Calculated properties

| compound | space group | case | method | result | experiment |
|---|---|---|---|---|---|
| IrInBi | F-43m | - | PET-MAD-S 1.6 (machine-learned potential) | shear modulus (Hill average) 32.80 GPa; Young's modulus (Hill average) 88.68 GPa; elastic constant C11 148.3 GPa; elastic constant C12 75.37 GPa; elastic constant C44 30.55 GPa; Poisson's ratio (Hill average) 0.352 | - |
| Co2MoTi | Fm-3m | - | PET-OMat-S (machine-learned potential) | shear modulus (Hill average) 38.92 GPa; Young's modulus (Hill average) 108.6 GPa; elastic constant C11 191.7 GPa; elastic constant C12 164.9 GPa; elastic constant C44 76.54 GPa; Poisson's ratio (Hill average) 0.396 | - |
| S5SeSn3 | P3m1 | - | SevenNet-l3i5+D3(BJ) (machine-learned potential) | shear modulus (Hill average) 18.86 GPa; Young's modulus (Hill average) 48.04 GPa; elastic constant C11 110.0 GPa; elastic constant C12 41.90 GPa; elastic constant C13 15.04 GPa; elastic constant C33 29.99 GPa | - |
| Cu6S4SeTe | P3m1 | - | PET-MAD-S 1.6 (machine-learned potential) | shear modulus (Hill average) 17.92 GPa; Young's modulus (Hill average) 50.18 GPa; elastic constant C11 105.8 GPa; elastic constant C12 72.47 GPa; elastic constant C13 68.81 GPa; elastic constant C33 122.8 GPa | - |
| O8SiSn3 | Immm | - | rigid-ion Morse (force field) | shear modulus (Hill average) 114.5 GPa; Young's modulus (Hill average) 294.0 GPa | - |
| lanthanum monoarsenide | P6_3/mmc | hexagonal wurtzite as starting point | SevenNet-0 (machine-learned potential) | shear modulus (Hill average) 9.63 GPa; Young's modulus (Hill average) 26.89 GPa; energy relative to the rocksalt structure 240.0 meV/atom | - |
| PdSe2 | Pa-3 | - | SevenNet-0 (machine-learned potential) | shear modulus (Hill average) 5.41 GPa; Young's modulus (Hill average) 15.85 GPa; elastic constant C11 82.88 GPa; elastic constant C12 67.78 GPa; elastic constant C44 4.32 GPa; Poisson's ratio (Hill average) 0.464 | - |
| MoTi | Pm-3m | - | SevenNet-l3i5 (machine-learned potential) | shear modulus (Hill average) 47.04 GPa; Young's modulus (Hill average) 131.3 GPa; energy relative to the Cmmm structure -121.1 meV/atom; Poisson's ratio (Hill average) 0.396; longitudinal speed of sound in a polycrystal 6.027 km/s; transverse speed of sound in a polycrystal 2.500 km/s | - |
| AlInN3Sc | P3m1 | - | GGA-PBEsol | shear modulus (Hill average) 127.1 GPa; Young's modulus (Hill average) 318.1 GPa; elastic constant C11 404.9 GPa; elastic constant C12 134.2 GPa; elastic constant C13 99.75 GPa | - |
| InGa4AlP6 | Cm | - | GFN1-xTB (tight binding) | shear modulus (Hill average) 36.83 GPa; Young's modulus (Hill average) 94.23 GPa | - |
| AlC2MgNi6 | P4/mmm | - | MACE-MPA-0 (machine-learned potential) | shear modulus (Hill average) 58.85 GPa; Young's modulus (Hill average) 158.9 GPa; elastic constant C11 315.4 GPa; elastic constant C12 101.7 GPa; elastic constant C13 114.2 GPa; elastic constant C33 294.4 GPa | - |
| Be12Co | I4/mmm | - | PET-OMat-S (machine-learned potential) | shear modulus (Hill average) 106.0 GPa; Young's modulus (Hill average) 246.7 GPa; elastic constant C11 306.3 GPa; elastic constant C12 33.91 GPa; elastic constant C13 32.00 GPa; elastic constant C33 292.3 GPa | - |
| NiSi2Ti | P4/mmm | - | MACE-MPA-0 (machine-learned potential) | shear modulus (Hill average) 65.39 GPa; Young's modulus (Hill average) 175.7 GPa; elastic constant C11 247.1 GPa; elastic constant C12 164.3 GPa; elastic constant C13 148.4 GPa; elastic constant C33 268.9 GPa | - |
| Ag6AuIn4Pd | Cm | - | PET-OMat-S (machine-learned potential) | shear modulus (Hill average) 19.21 GPa; Young's modulus (Hill average) 53.31 GPa; Poisson's ratio (Hill average) 0.388; longitudinal speed of sound in a polycrystal 3.204 km/s; transverse speed of sound in a polycrystal 1.372 km/s; elastic Debye temperature 172.7 K | - |
| As2TiW | Imm2 | - | GGA-PBEsol | shear modulus (Hill average) 91.73 GPa; Young's modulus (Hill average) 234.1 GPa | - |
| AgAu2Sn3 | P-3m1 | - | MACE-MPA-0 (machine-learned potential) | shear modulus (Hill average) 13.51 GPa; Young's modulus (Hill average) 37.78 GPa; elastic constant C11 76.81 GPa; elastic constant C12 61.71 GPa; elastic constant C13 44.02 GPa; elastic constant C33 102.0 GPa | - |
| Hg2SSe | R3m | - | Stillinger-Weber (force field) | shear modulus (Hill average) 21.29 GPa; Young's modulus (Hill average) 57.06 GPa; elastic constant C11 90.87 GPa; elastic constant C12 45.74 GPa; elastic constant C13 42.13 GPa; elastic constant C33 93.58 GPa | - |
| chalcopyrite copper gallium ditelluride | I-42d | - | GGA-PBEsol | shear modulus (Hill average) 26.83 GPa; Young's modulus (Hill average) 69.45 GPa; elastic constant C11 79.58 GPa; elastic constant C12 45.14 GPa; elastic constant C13 44.61 GPa | Young's modulus 60.4 GPa (chalcopyrite, ultrasound) |
| La2Li2PbSi2 | Cmc2_1 | - | PET-OMat-S (machine-learned potential) | shear modulus (Hill average) 33.63 GPa; Young's modulus (Hill average) 83.45 GPa; Poisson's ratio (Hill average) 0.241; longitudinal speed of sound in a polycrystal 4.181 km/s; transverse speed of sound in a polycrystal 2.442 km/s; elastic Debye temperature 282.1 K | - |
| Ag3Pd3Sn2 | Pmm2 | - | PET-OMat-S (machine-learned potential) | shear modulus (Hill average) 27.70 GPa; Young's modulus (Hill average) 76.74 GPa | - |
| In2N6Sc3Y | C2/m | - | PET-OMAD-S (machine-learned potential) | shear modulus (Hill average) 116.3 GPa; Young's modulus (Hill average) 288.5 GPa | - |
| Co3GeIrSi3 | R3 | - | GGA-PBEsol | shear modulus (Hill average) 98.53 GPa; Young's modulus (Hill average) 259.3 GPa; elastic constant C11 357.6 GPa; elastic constant C12 166.8 GPa; elastic constant C13 165.8 GPa; elastic constant C33 399.7 GPa | - |
| As2Ga5P3 | Imm2 | lattice parameters set to In5P3As2 values | PET-OMAD-S+D3(BJ) (machine-learned potential) | shear modulus (Hill average) 34.14 GPa; Young's modulus (Hill average) 68.81 GPa; Poisson's ratio (Hill average) 0.008; longitudinal speed of sound in a polycrystal 4.245 km/s; transverse speed of sound in a polycrystal 2.990 km/s; elastic Debye temperature 327.2 K | - |
| B2 nickel monoaluminide | Pm-3m | lattice parameters set to RuAl values | SevenNet-0 (machine-learned potential) | shear modulus (Hill average) 15.55 GPa; Young's modulus (Hill average) 44.05 GPa; elastic constant C11 91.28 GPa; elastic constant C12 86.15 GPa; elastic constant C44 40.36 GPa; Poisson's ratio (Hill average) 0.416 | unstrained NiAl (Pm-3m): shear modulus 71.5 GPa (polycrystal, 295 K), Young's modulus 193 GPa (polycrystal, 295 K); unstrained NiAl (B2, Pm-3m): C12 143 GPa (single crystal, 298 K); unstrained NiAl (CsCl type (B2), Pm-3m): Poisson's ratio 0.31; unstrained NiAl (Pm-3m): C11 199 GPa, C44 116 GPa |